Simulation summary

Q: What does WC give for tetragonal NaMnSb (P4/nmm, no. 129) (-1.5% uniaxial strain parallel to [100])?
A: The largest spin moment on one atom is 3.912 μB.
Experimentally, unstrained NaMnSb (P4/nmm) has an ordered moment of 4.08 μB (powder, for Mn, 24 K, neutron diffraction).

Q: What does MS-PBEl give for orthorhombic Mo4C3Si (Pmm2, no. 25)?
A: The volume is 12 Å³/atom.

Task: estimate the rSCAN result for Cd3Al3Sb2AsSe3 (Cm) (remark: doubtful: it includes the strain energy of another functional's geometry).
Answer: energy of mixing from CdAlAsSe and CdAlSbSe in the R3m structure -0.303 meV/atom

Q: What does M06-SX give for tetragonal BeZnPb2N4 (I-4, no. 82)?
A: The theoretical smallest direct gap is 0.647 eV.

Task: estimate the r²SCAN result for triclinic ordered Cs0.5K0.5SbS0.5Se1.5 (P1, no. 1) (-1.5% (001) biaxial strain).
Answer: static dielectric constant 17

Q: What does r²SCAN give for MoWSe2Te2 (P3m1)?
A: The theoretical smallest direct gap is 1.190 eV.

Task: estimate the BLYP result for rhombohedral ZnGeSe3 (R-3, no. 148) (remark: doubtful: it includes the strain energy of another functional's geometry).
Answer: formation energy -0.2 eV/atom

Q: What does PET-OMat-S (machine-learned potential) give for hexagonal TaW2MoP4 (P-6m2, no. 187) (remark: without LO-TO splitting)?
A: The highest zone-center phonon frequency is 447 cm-1.

Q: What does HSE06 give for rhombohedral ordered Ga0.25Al0.75As0.25Sb0.75 (R3m, no. 160) (+1.5% uniaxial strain parallel to [1-100])?
A: The theoretical band gap is 0.8 eV.

Q: What does HSEsol give for Ti2InZn (P4/mmm)?
A: The theoretical band gap is 0.0 eV.

Q: What does HSE06 give for tetragonal Li2MgGeTe4 (I-4, no. 82) (under biaxial strain of +2% in the (001) plane, other dimensions fixed)?
A: The theoretical band gap is 1.9 eV.

Task: estimate the r²SCAN result for Na2GeMoN4 (I-4) (+1.6% uniaxial strain along [001], other dimensions held) (remark: without LO-TO splitting).
Answer: highest zone-center phonon frequency 969 cm-1

Task: estimate the r²SCAN result for α-V2O5 (Pmmn) (+1.5% shear strain between [010] and [100]).
Answer: lowest optical phonon at the zone centre (negative if imaginary) 66.35 cm⁻¹, mean electronic relative permittivity 5.010 and long-wavelength refractive index (mean over directions) 2.238
Experiment gives unstrained V2O5 (Pmmn) an electronic permittivity of 4 and a refractive index of 2.42.

Q: What does PET-MAD-S 1.6 (machine-learned potential) give for orthorhombic Nb3RuCN2 (Imm2, no. 44)?
A: The formation energy is -0.7 eV/atom.

Q: What does rVV10 give for triclinic TiZr2Se3S3 (P1, no. 1)?
A: The formation energy is -1.4 eV/atom.

Q: What does r²SCAN+D3(BJ) give for tetragonal AcAgOSe (P4/nmm, no. 129)?
A: The lowest optical phonon at the zone centre (negative if imaginary) is 45.04 cm⁻¹, the mean electronic relative permittivity is 6.404 and the long-wavelength refractive index (mean over directions) is 2.531.

Task: estimate the HSE06 result for tetragonal InAl2P3 (I-4m2, no. 119) (pressurized to 4 GPa).
Answer: theoretical smallest direct gap 2.481 eV

Q: What does TM give for Ga4Al3P7 (R3m) (remark: doubtful: it includes the strain energy of another functional's geometry)?
A: The formation energy is -0.4 eV/atom.

Task: estimate the PBEsol result for rhombohedral KAg2RhF6 (R-3, no. 148) (remark: without LO-TO splitting).
Answer: highest zone-center phonon frequency 505 cm-1

Q: What does PBEsol give for Li2CdI4 (Cmmm)?
A: The elastic Debye temperature is 159.0 K.

Task: estimate the WC result for rhombohedral Sr4SnTe5 (R-3m, no. 166).
Answer: theoretical smallest direct gap 1.365 eV

Q: What does r²SCAN give for tetragonal ZnSiN2 (I-42d, no. 122) (+0.5% (001) biaxial strain)?
A: The strain normal to the (001) plane is -0.544 %.

Q: What does r²SCAN+SOC give for Re2CoAl3 (P4/mmm)?
A: The density of states within about 0.2 eV of the Fermi level is 0.725 states/eV per atom.

Q: What does HSE06 give for orthorhombic Ge3Pb3C2 (Pmm2, no. 25)?
A: The formation energy is 0.6 eV/atom.

Task: estimate the r²SCAN result for trigonal ordered W0.5Mo0.5SiC2 (P3m1, no. 156).
Answer: formation energy 0.1 eV/atom

Q: What does vdW-DF2 give for rhombohedral RbK2LaBr6 (R3, no. 146)?
A: The formation energy is -2.2 eV/atom.

Q: What does PET-OMAD-S (machine-learned potential) give for trigonal ordered Ba0.5Ca0.5LiP (P-3m1, no. 164)?
A: The lowest optical phonon at the zone centre (negative if imaginary) is 80.63 cm⁻¹.

Q: What does r²SCAN give for monoclinic TlCu3Se2 (C2/m, no. 12)?
A: The mean distance from Se to its 4 nearest neighbours is 2.463 Å.

Q: What does PET-OMat-S (machine-learned potential) give for orthorhombic AgBSSe (I212121, no. 24)?
A: The volume is 18 Å³/atom.

Task: estimate the PBEsol result for tetragonal Hf8Pd (I4/mmm, no. 139) (pressurized to 3 GPa).
Answer: volume 20 Å³/atom

Task: estimate the vdW-DF-cx result for trigonal WVSi2C4 (P3m1, no. 156).
Answer: density of states within about 0.2 eV of the Fermi level 0.391 states/eV per atom

Q: What does BLYP give for α-Li2O (+4.5% uniaxial strain parallel to [001])?
A: The theoretical band gap is 5.1 eV.
Experimentally, unstrained Li2O (Fm-3m) has a band gap of 8.0 eV.